Simulation summary

Compound & Symmetry & System & Method & Volume [Å³/atom] & measured \\
\hline
SbNbSe$_{4}$ & Cmmm, No. 65 & - & DFT-PBE & 28 & - \\
fluorite-type SrCl2 & Fm-3m & -1% biaxial strain in the (001) plane & CHGNet 0.3.0 (machine-learned potential) & 29 & unstrained SrCl2 (Fm-3m): volume 28.23 Å³/atom (diffraction) \\
HfTeF2 & P4/mmm & +2% biaxial strain in the (001) plane & WC & 24 & - \\
ordered Ca$_{0.5}$Sr$_{0.5}$Hf$_{0.5}$Zr$_{0.5}$O$_{3}$ & F$\bar{4}$3m, No. 216 & - & DFT (LDA) & 13 & - \\
Sb$_{2}$Sn$_{2}$O$_{7}$ & Fd$\bar{3}$m, No. 227 & - & DFT-PBEsol & 13 & - \\
PbFe$_{2}$SnO$_{6}$ & P4/mmm, No. 123 & - & PET-OMat-S (machine-learned potential) & 12 & - \\
In$_{3}$NP$_{2}$ & P3m1, No. 156 & - & PBEsol+D3(BJ) & 22 & - \\
ZrTiTa2Ir4Si4 & Pm & -2% biaxial strain in the (001) plane & PET-OMAD-S (machine-learned potential) & 14 & - \\
copper(II) aluminate spinel & - & - & r2SCAN+D3(BJ) & 9 & volume 9.40 Å³/atom (diffraction) \\
Ga2AsBi & P-4m2 & - & PET-OMat-S (machine-learned potential) & 29 & - \\
In3GaN4 & Pm & - & DFT-PBEsol & 14 & - \\
AuNiO$_{2}$ & P6$_{3}$/mmc, No. 194 & +3% uniaxial deformation along [1$\bar{1}$00] & DFT-PBEsol & 11 & - \\
copper difluoride & Pbca, No. 61 & -1% uniaxial deformation along [100] & r2SCAN+D3(BJ) & 11 & unstrained CuF2 (P21/c): volume 11.57 Å³/atom (diffraction) \\
Fe$_{3}$Co$_{4}$Ni$_{5}$ & Pmm2, No. 25 & - & SevenNet-l3i5 (machine-learned potential) & 11 & - \\
Bi$_{2}$RuFeO$_{6}$ & R3, No. 146 & +0.5% isotropic strain within the (0001) plane & DFT-PBEsol & 12 & - \\
α-cesium fluorosulfinate & - & -2% isotropic strain within the (001) plane & DFT-PBEsol & 21 & - \\
ordered TiS$_{0.25}$Se$_{1.75}$ & P3m1, No. 156 & - & rev-vdW-DF2 & 21 & - \\
Al2RuFeO6 & R3 & - & PET-OMat-S (machine-learned potential) & 10 & - \\
ordered GaP$_{0.5}$As$_{0.5}$ & Cm, No. 8 & - & DFT (r2SCAN) & 21 & - \\
MoTi & Pm-3m & - & BLYP & 16 & - \\
magnetite (triiron tetraoxide) & Fd$\bar{3}$m, No. 227 & - & DFT-PBEsol & 10 & volume 10.56 Å³/atom (diffraction) \\
ordered Hg$_{0.5}$Zn$_{0.5}$Se$_{0.5}$Te$_{0.5}$ & P3m1, No. 156 & - & Stillinger-Weber (force field) & 28 & - \\
TaAl$_{2}$ & P6$_{2}$22, No. 180 & at 8 GPa & EAM (force field) & 16 & - \\
MnSnBi & Fmmm & - & DFT (LDA) & 21 & - \\